DFT results

Q: What does SevenNet-l3i5+D3(BJ) (machine-learned potential) give for AlInO₃ [R32] (+2% biaxial strain in the (10-10) plane, other dimensions held)?
A: The strain energy is 10.85 meV/atom and the average in-plane stress (tensile positive) is 7.814 GPa.

Q: What does SevenNet-l3i5 (machine-learned potential) give for orthorhombic FeSe₂ (+2% biaxial strain in the (010) plane, other dimensions held)?
A: The strain energy is 10.75 meV/atom and the average in-plane stress (tensile positive) is 5.021 GPa.

Task: estimate the GGA-PBE result for AgZr₂ [I4/mmm].
Answer: crystallographic density D_x 7.479 g/cc, mean distance to the closest neighbouring atom 3.040 Å, unit-cell edge length a 3.263 Å, unit cell dimension c 12.11 Å and average distance from the Ag site to its 12 nearest neighbors 3.114 Å
When it is measured, a = 3.246, c = 12.004 Å (X-ray powder diffraction).

Q: What does LDA give for ordered Si₀.₅Sn₀.₅ [Cm]?
A: The DOS within ~0.2 eV of E_F is 0.041 states/eV per atom.

Q: What does GGA-PBEsol give for Co₅Ru [C2/m]?
A: The magnetic moment is 1.29 μB per atom.

Task: estimate the SevenNet-l3i5 (machine-learned potential) result for LiCoF4 [P21/c] (+2% uniaxial strain along [010], other dimensions held).
Answer: strain energy 0.704 meV/atom and uniaxial stress (tension positive) 1.012 GPa

Task: estimate the revPBE result for K2Ag2SeTe [P4mm].
Answer: calculated energy gap 0.69 eV

Q: What does LDA give for SnSb [P-6m2] (on the lattice of PbSb)?
A: The DOS within ~0.2 eV of E_F is 0.582 states/eV per atom.